Q: What does PET-OMat-S (machine-learned potential) give for Li3Sn in Fm-3m?
A: The polycrystalline longitudinal elastic wave velocity vl is 4.105 km s⁻¹, the transverse elastic wave velocity in the polycrystal is 2.459 km s⁻¹ and the ΘD (elastic) is 310.5 K.

Q: What does r2SCAN give for WMoCo in Imm2, #44?
A: The cell volume per atom is 14.1 Å3/atom.

Task: estimate the LDA result for half-Heusler NiMnSb (+1.5% biaxial strain in the (001) plane).
Answer: DOS within ~0.2 eV of EF 0.255 states/eV per atom, average Fermi velocity 7.823 10⁵ m/s, spin polarization around the Fermi energy 88.29 %, largest atomic spin magnetic moment 3.713 μ_B, E_strained − E_unstrained 4.417 meV per atom and average in-plane stress (tensile positive) 2.968 GPa
Experimentally, unstrained NiMnSb (F-43m) has an ordered moment of 3.85 μB (for Mn, XMCD sum rules).

Task: estimate the PBEsol result for NaHgS in C2/m, #12.
Answer: E_f -0.58 eV per atom

Q: What does rev-vdW-DF2 give for Bi8TeSe3O2 in Pm, #6?
A: The theoretical band-gap energy is 0.00 eV.

Q: What does MACE-MPA-0 (machine-learned potential) give for Y4OTe5 in C2/m?
A: The cell volume per atom is 37.9 Å3/atom.

Q: What does r2SCAN+SOC give for Ti3Sn in Pm-3m, #221?
A: The cell volume per atom is 17.9 Å3/atom.

Q: What does vdW-DF-C09 give for rock-salt indium antimonide in Fm-3m, #225 (at 1 GPa)?
A: The bulk modulus B is 61 GPa.
Experiment gives InSb (zincblende, F-43m) at ambient pressure a bulk modulus of 47.4 GPa.

Q: What does PBEsol give for Co2Al2Si in P-3m1, #164?
A: The lowest q = 0 optical phonon frequency ν_opt (minus sign if imaginary) is 229.4 cm^-1.

Task: estimate the revTPSS result for ScZr4TiGe4 in P4/m, #83.
Answer: DOS within ~0.2 eV of EF 0.943 states/eV per atom

Task: estimate the PET-OMat-S (machine-learned potential) result for Zn4SSe2Te in C222, #21.
Answer: E_f -0.66 eV per atom

Task: estimate the r2SCAN result for Ca2IrZnC in P4/mmm, #123.
Answer: lattice parameter a 5.098 Å, lattice parameter c 3.845 Å, theoretical density 5.812 g/cm3, average nearest-neighbour interatomic distance 2.427 Å, min. Ir–1NN distance 1.923 Å and distance from Ir to its farthest first-shell neighbor 1.923 Å

Task: estimate the PBEsol result for Zr3Fe2Cu in Cmmm, #65 (-1% biaxial strain in the (001) plane).
Answer: DOS within ~0.2 eV of EF 0.733 states/eV per atom, E_strained − E_unstrained 2.653 meV per atom and average in-plane stress (tensile positive) -2.480 GPa

Q: What does r2SCAN+D3(BJ) give for Sn4TeS7 in P3m1, #156?
A: The lattice parameter a is 7.429 Å, the lattice parameter c is 6.147 Å, the theoretical density is 4.673 g/cm3, the average nearest-neighbour interatomic distance is 2.602 Å, the min. Te–1NN distance is 2.851 Å and the distance from Te to its farthest first-shell neighbor is 2.851 Å.

Q: What does N12 give for La2Cu3Sn6 in I4mm, #107?
A: The DOS within ~0.4 eV of EF is 0.434 states/eV per atom.

Task: estimate the PBEsol result for CsCrTeO6 in P312, #149 (at 5 GPa).
Answer: largest atomic spin magnetic moment 0.978 μ_B